## NaCrTcO<sub>4</sub> (Pm), transition: Curie
r2SCAN linear response results
θ<sub>CW</sub> (linear response): -644 K

## Ga<sub>2</sub>CrMoO<sub>6</sub> (R3), transition: Néel
r2SCAN linear response results
θ<sub>CW</sub> (linear response): -970 K
spin-wave bandwidth (linear response): 164 meV
magnon velocity v<sub>m</sub> calculated by the linear-response method: 50.2 km/s

## TlCoBr3 (R-3c), transition: Néel
r2SCAN linear response results
θ<sub>CW</sub> (linear response): -407 K
spin-wave bandwidth (linear response): 76 meV
magnon velocity v<sub>m</sub> calculated by the linear-response method: 34.2 km/s

## Cu<sub>3</sub>Fe<sub>5</sub>S<sub>8</sub> (Pmc2<sub>1</sub>)
r2SCAN linear response results
θ<sub>CW</sub> (linear response): -866 K

## Ca<sub>2</sub>MnNiSi<sub>2</sub> (P4/nmm), transition: Néel
PBE linear response results
θ<sub>CW</sub> (linear response): -563 K

## Ni<sub>7</sub>O<sub>8</sub> (Fm-3m), transition: Néel
r2SCAN linear response results
θ<sub>CW</sub> (linear response): -500 K
spin-wave bandwidth (linear response): 175 meV
magnon velocity v<sub>m</sub> calculated by the linear-response method: 58.5 km/s

## Fe3Ni (R-3m), transition: Curie
PBE linear response results
θ<sub>CW</sub> (linear response): 1540 K
spin-wave bandwidth (linear response): 587 meV

## KAgFe2Te4 (P2)
r2SCAN linear response results
θ<sub>CW</sub> (linear response): -1602 K

## cubic perovskite SrCoO<sub>3</sub> (Pm-3m), transition: Curie
PBE linear response results
θ<sub>CW</sub> (linear response): 1026 K
spin-wave bandwidth (linear response): 589 meV

## Cs2Fe2O3Se (R32), transition: Néel
PBE+U linear response results
θ<sub>CW</sub> (linear response): -1419 K
spin-wave bandwidth (linear response): 165 meV
magnon velocity v<sub>m</sub> calculated by the linear-response method: 57.4 km/s

## Ca<sub>2</sub>CrVO<sub>6</sub> (P2<sub>1</sub>/c), transition: Néel
r2SCAN linear response results
θ<sub>CW</sub> (linear response): -265 K

## CaCoN (P4/mmm), transition: Néel
r2SCAN linear response results
θ<sub>CW</sub> (linear response): -701 K
spin-wave bandwidth (linear response): 581 meV
magnon velocity v<sub>m</sub> calculated by the linear-response method: 286.7 km/s

## Tl<sub>2</sub>NiPdF<sub>6</sub> (P4/mmm), transition: Néel
r2SCAN linear response results
θ<sub>CW</sub> (linear response): -607 K
spin-wave bandwidth (linear response): 319 meV
magnon velocity v<sub>m</sub> calculated by the linear-response method: 65.9 km/s

## NaMnAlAs<sub>2</sub> (P-4m2)
r2SCAN linear response results
θ<sub>CW</sub> (linear response): -547 K

## rhombohedral BiFeO<sub>3</sub> (R3c), transition: Néel
r2SCAN linear response results
θ<sub>CW</sub> (linear response): -897 K
spin-wave bandwidth (linear response): 105 meV
magnon velocity v<sub>m</sub> calculated by the linear-response method: 37.1 km/s
observed: highest magnon energy 72.5 meV (at 5 K, by inelastic neutron scattering, on co-aligned single crystals)

## LiNiPd<sub>2</sub> (Cmmm), transition: Curie
PBE linear response results
θ<sub>CW</sub> (linear response): 190 K

## La<sub>2</sub>CuPtO<sub>6</sub> (P2<sub>1</sub>/m)
r2SCAN linear response results
θ<sub>CW</sub> (linear response): -216 K
T_N^MFA (linear response): 423 K

## KCoPdF<sub>6</sub> (P2/m)
r2SCAN linear response results
θ<sub>CW</sub> (linear response): -94 K

## SrVHO<sub>2</sub> (P4/mmm), transition: Néel
r2SCAN linear response results
θ<sub>CW</sub> (linear response): -697 K
spin-wave bandwidth (linear response): 223 meV
magnon velocity v<sub>m</sub> calculated by the linear-response method: 89.1 km/s

## Sr2Fe4Cr2O11 (C2), transition: Néel
r2SCAN linear response results
θ<sub>CW</sub> (linear response): -1162 K

## CaCu<sub>3</sub>Pt<sub>4</sub>O<sub>12</sub> (Im-3), transition: Curie
r2SCAN linear response results
θ<sub>CW</sub> (linear response): -36 K

## RbFeSBr2 (Pbcm), transition: Néel
r2SCAN linear response results
θ<sub>CW</sub> (linear response): -1321 K
spin-wave bandwidth (linear response): 162 meV
magnon velocity v<sub>m</sub> calculated by the linear-response method: 83.3 km/s

## LiCrV<sub>3</sub>O<sub>5</sub> (P2<sub>1</sub>/m), transition: Néel
r2SCAN linear response results
θ<sub>CW</sub> (linear response): -1413 K

## CaMnAs<sub>2</sub> (P2<sub>1</sub>/m), transition: Néel
PBE linear response results
θ<sub>CW</sub> (linear response): -3233 K

## K<sub>2</sub>WTcO<sub>6</sub> (P4/mmm), transition: Néel
r2SCAN linear response results
θ<sub>CW</sub> (linear response): -1020 K
spin-wave bandwidth (linear response): 339 meV
magnon velocity v<sub>m</sub> calculated by the linear-response method: 174.4 km/s

## Fe<sub>2</sub>CoRh (Fm-3m), transition: Curie
PBE linear response results
θ<sub>CW</sub> (linear response): 1137 K
spin-wave bandwidth (linear response): 927 meV

## FeTaO<sub>4</sub> (P-42<sub>1</sub>m), transition: Néel
r2SCAN+U linear response results
θ<sub>CW</sub> (linear response): -436 K
observed: FeTaO4 (P42/mnm): Curie-Weiss temperature -456 K